r2SCAN+D3(BJ)-ATM run on monoclinic YBaBSe4 (P2_1/m), chlorine dopant on a selenium site (site 1 of 3), site fraction 1/16 finished: calculated gap between filled and empty levels = 0.726 eV
LDA run on monoclinic Y2SSe2 (C2/m) finished: formation energy = -2.1 eV per atom
mBEEF run on (001)-oriented monoclinic RuLiO3 surface (P2_1/m), thickness t = 14.2 Å finished: calculated band gap = 0.0 eV
r²SCAN run on MgZrSn (P4/nmm) finished: lattice constant a = 4.133 Å, lattice constant c = 7.790 Å, density = 5.847 g/cm³, mean distance to the nearest neighbour = 2.913 Å, shortest distance between two atoms = 2.908 Å
PBEsol run on tetragonal GaPdNb (I4mm) finished: bulk modulus = 187 GPa
r²SCAN run on monoclinic Fe4Ta4Ti7Hf (C2/m) finished: magnetic moment = 0.1 μB per atom
r²SCAN run on rhombohedral CrLiSe2 (R-3m) finished: hole mass (harmonic mean over directions) = 0.797 m_e, largest spin moment on one atom = 3.074 μB
HSE12s run on L12 Pd3Ti, vanadium dopant on a titanium site, site fraction 1/8 finished: spin polarisation near the Fermi level = 3.51 %, largest spin moment on one atom = 2.073 μB
r2SCAN+rVV10 run on tetragonal NiIr2ScB (P4/mmm) finished: density of states within about 0.4 eV of the Fermi level = 0.298 states/eV per atom
PBEsol run on triclinic Sn4Co2Pd (P-1) finished: density of states within about 0.4 eV of the Fermi level = 0.742 states/eV per atom
HSE03 run on (110)-oriented orthorhombic Ni5PdFe4 surface (Pmmm), thickness t = 4.1 Å finished: density of states within about 0.2 eV of the Fermi level = 0.320 states/eV per atom, spin polarisation near the Fermi level = -24.50 %, largest spin moment on one atom = 3.433 μB
HSE06 run on AgBrCl, 2D sheet (remark: doubtful) finished: work function = 6.7 eV
PBEsol run on monoclinic Au2Sr2Ge3 (P2_1/m), neutral gold self-interstitial, 28 atoms/cell finished: density of states within about 0.4 eV of the Fermi level = 0.343 states/eV per atom
PBEsol+DMFT run on monoclinic Ni2CoMgN (P2/m) finished: largest lasting moment of a d shell in the paramagnet = 0.845 μB, largest instantaneous moment of a d shell = 1.528 μB
r²SCAN run on ThNF (R-3m), (10-10) surface, 5.7 Å film finished: calculated smallest direct gap = 1.031 eV; vs measured: bulk ThNF (R-3m): band gap = 3.0 eV (approximate experimental value)
r²SCAN run on orthorhombic Al4In3N7 (Imm2), carbon dopant on a nitrogen site (next to 3 Al and 1 In), site fraction 1/14 finished: net spin moment of the cell = 1 μB, largest spin moment on one atom = 0.423 μB
HSE06 run on orthorhombic CuAu3 (Cmmm) finished: volume = 16 Å³ per atom; vs measured: CuAu3 (Pm-3m): volume = 15.76 Å³/atom (diffraction)
HSE06 run on perovskite AlTi3C, zinc dopant on a titanium site, site fraction 1/24 finished: substitution energy = 1.7 eV
r²SCAN run on tetragonal CuPdPtFe (I-4m2), neutral antisite palladium on the platinum sublattice, 32 atoms/cell finished: density of states within about 0.4 eV of the Fermi level = 0.407 states/eV per atom, spin polarisation near the Fermi level = -41.02 %, net spin moment of the cell = 32.05 μB, largest spin moment on one atom = 3.477 μB
r²SCAN run on fluorite-type PtAl2 (Fm-3m), Zn substituting for Pt, 1 in 8 finished: density of states within about 0.4 eV of the Fermi level = 0.354 states/eV per atom
PBEsol run on SnSi9 (I-4), Ga substituting for Sn, 1 in 4 (remark: doubtful) finished: substitution energy = 0.1 eV
HSE06 run on orthorhombic SnMgKRbTe4 (I222) finished: calculated band gap = 1.8 eV
r²SCAN run on (11-20)-oriented C40 VSi2 surface (P6_422), thickness t = 5.3 Å finished: work function = 4.4 eV; vs measured: VSi2 (P6222): work function = 3.2 eV (298 K)
r²SCAN run on EuCd2Sb2 (P-3m1), (0001) surface, 14.9 Å film (remark: doubtful) finished: density of states within about 0.2 eV of the Fermi level = 0.268 states/eV per atom